First-principles data

According to r2SCAN, Ga$_\text{i}$ in monoclinic Cd5 O6 Zn1 (C2/m, #12) (remark: sensitive to the k-mesh, may include the filling of a band, with the framework broken) has a Ga–host binding energy for a single guest atom of -1.88 eV.
According to r2SCAN+rVV10, 6R-TaS$_{2}$ (R3m, #160) has a sliding barrier ΔE$_{slide}$ of 2.25 meV/Å² and a sliding barrier ΔE$_{slide}$ (larger value if there are two inequivalent gaps) of 2.55 meV/Å².
According to r2SCAN, orthorhombic As1 Be1 Cs1 O4(210) (Pna2$_{1}$, #33) has an E$_{surf}$ of 0.47 J/m2.
At the r2SCAN level, neutral v$_\text{Ag}$ in tetragonal Ag6 Ge1 O8 S1 (I4$_{1}$/amd, #141) (in the silver-rich limit) shows a defect formation enthalpy ΔH$_{f}$ of 0.80 eV.
At the r2SCAN+rVV10 level, orthorhombic As4 Se3 (Pnma, #62) shows a density of 4.49 g/cc, a formation energy with respect to competing phases of 20 meV atom⁻¹ and an energy of cohesion of 2.98 eV per atom.
At the r2SCAN level, orthorhombic Ge1 Si2 V5(131) (Fmmm, #69) shows an E$_{surf}$ of 2.40 J/m2.
According to HSE06+D3, orthorhombic In1 Sb1 Se3 (Pnma, #62) has a formation energy from the elements of -0.47 eV per atom.
At the r2SCAN level, monoclinic Ag1 O8 Sc1 W2 (P2/c, #13) shows a bulk modulus of 141 GPa.
At the r2SCAN level, trigonal Se3 Sr1 Y2 (P$\bar{3}$m1, #164) shows a modulus of rigidity of 33 GPa and a Young's modulus of 84 GPa.
According to HSE06, tetragonal Be1 S4 Zn3 (I$\bar{4}$2m, #121) has a formation energy from the elements of -1.01 eV per atom.
According to r2SCAN, hexagonal C1 Ge3 Hf3 Ta2 (P6$_{3}$/mcm, #193) has a bulk modulus of 185 GPa.
According to the study of doping limits (r2SCAN+rVV10, against HSE06's band edges), rhombohedral Bi2 Ge1 Se4 (R3m, #160) has an n-type Fermi-level pinning position below the conduction band edge of 0.36 eV and a p-type doping limit relative to the valence band maximum of 0.34 eV.
According to PBEsol, LiNbO3-type ZnSnO$_{3}$ has a formation energy from the elements of -1.60 eV per atom.
According to r2SCAN, hexagonal C2 Pb1 Ti3 (P6$_{3}$/mmc, #194) has a cell volume per atom of 13.7 Å^3/atom.
According to HSE06, BaAs3 (C2/m) has a computed band gap E$_{g}$ of 0.82 eV.
At the r2SCANh level, BaMg2 (P63/mmc) shows a density of 3.03 g/cc.
According to r2SCAN, orthorhombic C2 Pb1 Zr4 (Cmcm, #63) has a modulus of rigidity of 88 GPa and a Young's modulus of 221 GPa.
According to r2SCAN, N$_\text{i}$ in tetragonal Co1 Si4 (I4/mmm, #139) has a N–host binding energy for a single guest atom of -0.36 eV, a volume change on inserting one N atom of 6.5 Å^3 and a net spin moment change of the simulation cell after inserting one nitrogen atom of 0.00 μB.
At the r2SCAN level, Rb2PbO2 (P-1) shows a net magnetic moment μ of 0.00 μB per atom.
According to an optimally tuned hybrid with spin-orbit coupling, monoclinic Ba1 S4 Sn3 (Pm, #6) has a computed band gap E$_{g}$ of 1.33 eV.
According to a search for surface states (r2SCAN), tetragonal Cd5 S4 Te1 (I$\bar{4}$m2, #119) (remark: may differ on a face or cut of like energy) has a computed intrusion of empty surface bands into the bulk gap of 0.00 eV, a computed in-gap extent of occupied surface states above the bulk VBM of 0.16 eV and a computed combined extension of occupied and unoccupied surface states into the gap of 0.16 eV.
According to HSE06+D3, Ag2ZnGeTe4 (I-4) has a formation energy from the elements of -0.18 eV per atom.
According to HSE06, monoclinic Cd1 Cu1 Ga1 Te3 (Cm, #8) has a computed band gap E$_{g}$ of 0.87 eV.
According to r2SCAN, BaNiGe (Pnma) has a cell volume per atom of 25.2 Å^3/atom. In the lab, BaNiGe (Pnma) shows a volume of 25.03 Å³/atom (293 K, diffraction).